Simulation summary

## L12-ordered CuAu3
GGA-PBE results
magnetic moment: 0.00 μB per atom

## ZnB2O4 (I-4)
r²SCAN results
volume: 8.3 Å³ per atom

## SrPbSe2 (R-3m)
HSE06 results
computed least direct gap: 2.11 eV

## CrOCl2 (Immm)
r²SCAN+U+rVV10 results
exfoliation energy: 15.9 meV/Å²

## BaPt (Pm-3m), (111) surface
r²SCAN+rVV10 results
surface energy: 0.80 J/m²

## NiAs-type vanadium monophosphide, no spin
r²SCAN results
formation energy: -0.89 eV per atom
experiment: VP (P63/mmc): formation enthalpy -255.2 kJ/mol (298 K)

## LuIrSi (Pnma)
r²SCAN results
volume: 17.0 Å³ per atom
experiment: volume 16.97 Å³/atom (diffraction)

## IrInSn (F-43m)
r²SCAN results
magnetic moment: 0.00 μB per atom

## RbPbBr3 (rubidium lead tribromide) (Pnma)
r²SCAN+rVV10 results
volume: 36.8 Å³ per atom

## LaB2N3(001) surface (C222_1), another cut
r²SCAN+rVV10 results
remark: may be polar
surface energy: 2.66 J/m²

## YOs2Si2 (I4/mmm), (001) surface, another cut
r²SCAN+rVV10 results
surface energy: 2.01 J/m²

## V3B2 (P4/mbm)
r²SCAN results
density: 5.93 g/cm³
energy above competing phases: -61 meV/atom
cohesive energy: 6.08 eV/atom
states at Fermi level: 0.31 per eV per atom
experiment: density 5.75 g/cm³ (tetragonal, theoretical (X-ray) density)

## Cs3Br2 (R-3m)
vdW-DF3-opt2 results
magnetic moment: 0.00 μB per atom

## LiAlS2 (F-43m)
r²SCAN results
magnetic moment: 0.00 μB per atom

## PbSnF6 (R-3)
r²SCAN+rVV10 results
formation energy: -2.73 eV per atom

## Al impurity in Cu at 620 °C and +1.5 GPa
VASP (PBE) results
remark: positive pressure is hydrostatic tension
exchange barrier: 0.572 eV
solute's relaxation volume: 3.19 Å³
activation energy of the solute's diffusion: 1.76 eV
log10 of the solute's D in cm²/s: -11.69